Simulation summary

Y$_2$RuO$_6$ (No. 13) / r2SCAN+rVV10 / largest local moment 0.92 Bohr magnetons / magnetization 0.00 T / energy of the lowest non-ferromagnetic order relative to the ferromagnetic state -14 meV per magnetic atom
Ba$_2$NiPdO$_5$ (No. 14) / r2SCAN+U / largest local moment 0.84 Bohr magnetons / magnetization 0.00 T / energy of the lowest non-ferromagnetic order relative to the ferromagnetic state -28 meV per magnetic atom
CoPd$_2$HfO$_6$ (No. 2) / r2SCAN+U / largest local moment 2.61 Bohr magnetons / magnetization 0.00 T / energy of the lowest non-ferromagnetic order relative to the ferromagnetic state -4.4 meV per magnetic atom
ScFeGeTe (No. 156) / DFT-r2SCAN / largest local moment 2.89 Bohr magnetons / magnetization 0.00 T / modulus of the electron spin polarization P(E$_F$) 0.00 % / energy of the lowest non-ferromagnetic order relative to the ferromagnetic state -157 meV per magnetic atom
Ni2Bi (C2/m) / r2SCAN+rVV10 (remark: the magnetic order is undecided) / largest local moment 0.83 Bohr magnetons / magnetization 0.25 T / modulus of the electron spin polarization P(E$_F$) 51 % / energy of the lowest non-ferromagnetic order relative to the ferromagnetic state 0.0 meV per magnetic atom
SrCdFe$_2$O$_6$ (No. 155) / DFT-r2SCAN / largest local moment 3.33 Bohr magnetons / magnetization 0.00 T / modulus of the electron spin polarization P(E$_F$) 0.00 % / energy of the lowest non-ferromagnetic order relative to the ferromagnetic state -13 meV per magnetic atom
Fe$_2$AlVO$_6$ (No. 1) / r2SCAN+U / largest local moment 3.85 Bohr magnetons / magnetization 0.00 T / energy of the lowest non-ferromagnetic order relative to the ferromagnetic state -31 meV per magnetic atom
TiMoMnRu$_3$Ga$_2$ (No. 67) / DFT-r2SCAN / largest local moment 3.17 Bohr magnetons / magnetization 0.00 T / modulus of the electron spin polarization P(E$_F$) 0.00 % / energy of the lowest non-ferromagnetic order relative to the ferromagnetic state -73 meV per magnetic atom
Hf$_2$Zr$_2$CrFeAl$_6$ (No. 164) / DFT-r2SCAN / largest local moment 2.98 Bohr magnetons / magnetization 0.06 T / modulus of the electron spin polarization P(E$_F$) 46 % / energy of the lowest non-ferromagnetic order relative to the ferromagnetic state -61.6 meV per magnetic atom
NiTi$_3$N$_4$ (No. 11) / DFT-r2SCAN (remark: the magnetic order is undecided) / largest local moment 0.77 Bohr magnetons / magnetization 0.00 T / modulus of the electron spin polarization P(E$_F$) 0.00 % / energy of the lowest non-ferromagnetic order relative to the ferromagnetic state -2.3 meV per magnetic atom
Mn3N (P6322) / DFT-r2SCAN / largest local moment 3.11 Bohr magnetons / magnetization 0.00 T / modulus of the electron spin polarization P(E$_F$) 0.00 % / energy of the lowest non-ferromagnetic order relative to the ferromagnetic state -100 meV per magnetic atom
V2CoGeSb (P-6m2) / DFT-r2SCAN / largest local moment 1.82 Bohr magnetons / magnetization 0.00 T / modulus of the electron spin polarization P(E$_F$) 0.00 %
rhodium dioxide (No. 164) / r2SCAN+rVV10 (remark: the magnetic order is undecided) / largest local moment 0.21 Bohr magnetons / magnetization 0.00 T / modulus of the electron spin polarization P(E$_F$) 0.00 % / energy of the lowest non-ferromagnetic order relative to the ferromagnetic state -3.7 meV per magnetic atom
Pt$_2$MnAl (No. 139) / DFT-r2SCAN (remark: the magnetic order is undecided) / largest local moment 4.02 Bohr magnetons / magnetization 0.00 T / modulus of the electron spin polarization P(E$_F$) 0.00 % / energy of the lowest non-ferromagnetic order relative to the ferromagnetic state -2 meV per magnetic atom
FeNi$_2$ (No. 65) / DFT-r2SCAN / largest local moment 3.07 Bohr magnetons / magnetization 1.56 T / modulus of the electron spin polarization P(E$_F$) 65 % / energy of the lowest non-ferromagnetic order relative to the ferromagnetic state 80 meV per magnetic atom [experimental value: FeNi2 (alloy, Fm-3m): saturation moment per atom 1.444 μB (2 K, SQUID)]
Ge$_2$IrO$_6$ (No. 113) / DFT-r2SCAN / largest local moment 0.25 Bohr magnetons / magnetization 0.00 T / energy of the lowest non-ferromagnetic order relative to the ferromagnetic state -22 meV per magnetic atom